## tetragonal Cu₅Al₄ (I4/mmm), uniaxially strained by -1% along [100]
MACE-MPA-0 (machine-learned potential) results
energy relative to the unstrained cell: 0.493 meV/atom
uniaxial stress, positive in tension: -1.219 GPa

## Ga3AlSe2S2 (P3m1)
DFT (LDA) results
remark: doubtful: it includes the strain energy of another functional's geometry
energy of formation: -0.68 eV per atom

## Y5CoHg4 (P4/mmm)
hybrid DFT (HSE06) results
density of states within about 0.2 eV of the Fermi level: 0.511 states/eV per atom
spin polarisation near the Fermi level: 0.33 %
largest spin moment on one atom: 1.819 μB

## tetragonal Rb₂CaBr₂I₂ (I4/mmm), same cell size and shape as Rb₂CaCl₂I₂
DFT (r2SCAN) results
shear modulus (Hill average): 8.72 GPa
Young's modulus (Hill average): 23.33 GPa
elastic constant C11: 62.16 GPa
elastic constant C12: 13.60 GPa
elastic constant C13: 9.11 GPa

## triclinic Cu₂HPSe₄ (P1)
DFT-PBEsol results
volume: 19.0 Å³ per atom

## orthorhombic In (indium) (Immm)
DFT (r2SCAN) results
volume: 26.5 Å³ per atom
experiment: In (I4/mmm): volume 25.49 Å³/atom (diffraction)

## rhombohedral KIn₂TiCl₆ (R3), uniaxially strained by -3% along [11̄00]
WC results
net moment: 0.10 μB per atom

## rhombohedral Cs₃K₂AuP₂ (R3̄m)
PET-OMat-S (machine-learned potential) results
elastic constant C44: 5.14 GPa
Poisson's ratio (Hill average): 0.311
longitudinal speed of sound in a polycrystal: 2.523 km/s
transverse speed of sound in a polycrystal: 1.321 km/s
elastic Debye temperature: 133.3 K

## trigonal VSn₃S₇Se (P3m1)
PBEsol+DMFT results
theoretical band gap: 0.00 eV

## nickel orthosilicate spinel
hybrid DFT (HSE06) results
lattice constant a: 8.048 Å
density: 5.337 g/cm³
mean distance to the nearest neighbour: 1.772 Å
shortest distance from Si to its first shell of neighbours: 1.655 Å
longest distance from Si to its first shell of neighbours: 1.655 Å
experiment: a = 8.045 Å (spinel), density 5.35 g/cm³ (spinel, 298 K, X-ray)

## cubic TaPt₂ (Fd3̄m)
EAM (force field) results
remark: without LO-TO splitting
top optical phonon: 209 cm⁻¹

## cubic ordered Hf₀.₅Zr₀.₅Fe₂ (F4̄3m), uniaxially strained by -2% along [001]
DFT (LDA) results
net moment: 0.61 μB per atom

## cubic V₆NiSi (Pm3̄)
DFT (LDA) results
net moment: 0.00 μB per atom

## tetragonal Ta₅Mn₄Ni (P4/mmm), 4 GPa
DFT (LDA) results
density of states within about 0.2 eV of the Fermi level: 0.590 states/eV per atom

## AgCdInSe3 (Cm), Cm order with 57% unlike pairs
DFT-PBEsol results
energy of formation: -0.42 eV per atom

## hexagonal GaNbCN (P6̄m2)
PET-MAD-S 1.6 (machine-learned potential) results
lowest optical phonon at the zone centre (negative if imaginary): 34.61 cm⁻¹